Cu₂SnBi [P6̄m2, no. 187] by PET-MAD-S 1.6 (machine-learned potential) → volume 20 Å³/atom
AgPtCu₂ [P2/c, no. 13], 2/2 superlattice by DFT-PBEsol → volume 14 Å³/atom
CuAgAs2S2 [P21/c], 2 + 2 superlattice by DFT-r2SCAN → volume 21 Å³/atom
CaCu2O3 [Pmmn] by DFT-PBEsol → volume 12 Å³/atom
L10 VPt by optB86b-vdW → volume 14 Å³/atom [lab value: volume = 14.08 Å³/atom (diffraction)]
ZrHfCrSe [Pmma, no. 51], 2/2 superlattice by MACE-MPA-0 (machine-learned potential) → volume 18 Å³/atom
TiMoMgC [P6₃mc, no. 186] by DFT-PBEsol → volume 14 Å³/atom
Y₂ZnMg [P4/mmm, no. 123] by DFT-PBEsol → volume 24 Å³/atom
KBaP [F4̄3m, no. 216] by DFT-HSE06 → volume 37 Å³/atom
PtGe₂ [Fm3̄m, no. 225] by OFR2 → volume 18 Å³/atom [lab value: PtGe2 (Pnnm): volume = 17.39 Å³/atom (diffraction)]
CsCl-type RuAl by PET-OMat-S (machine-learned potential) → volume 14 Å³/atom [lab value: volume = 13.39 Å³/atom (diffraction)]
Ag₂Pt [P3̄m1, no. 164] by DFT-PBEsol → volume 16 Å³/atom
CsRbCaMgSb2 [Pmm2], 1 + 1 superlattice by DFT-HSE06 → volume 39 Å³/atom
YLuAg₂Te₄ [P3̄m1, no. 164], 1/1 superlattice by DFT-HSE06 → volume 29 Å³/atom
In₂SbAs [P4/nmm, no. 129], 2/2 superlattice by MACE-MPA-0 (machine-learned potential) → volume 26 Å³/atom
HfMn₂P₂ [I4/mmm, no. 139] by PET-OMat-S (machine-learned potential) → volume 13 Å³/atom
Mn₂Rh₂Co₂AlGa [P4̄m2, no. 115], 1/1 superlattice by DFT-r2SCAN → volume 13 Å³/atom
SnPbTe₂ [P3̄m1, no. 164], 3/3 superlattice by DFT-r2SCAN → volume 34 Å³/atom
CdAt₂ [I4̄2d, no. 122] by DFT-PBEsol → volume 43 Å³/atom
NbMo₄ [I4/m, no. 87] by DFT-r2SCAN → volume 16 Å³/atom
Zn₂Cd₂SSeTe₂ [C2, no. 5], 1/1 superlattice by PET-MAD-S 1.6+D3(BJ) (machine-learned potential) → volume 27 Å³/atom
BeAlGaTe₄ [P1, no. 1], 2/2 superlattice by DFT-PBEsol → volume 28 Å³/atom
chalcopyrite MgSiAs₂ [I4̄2d, no. 122] by DFT-HSE06 → volume 23 Å³/atom
TiNi₄ [R3̄m, no. 166] by DFT-PBEsol → volume 11 Å³/atom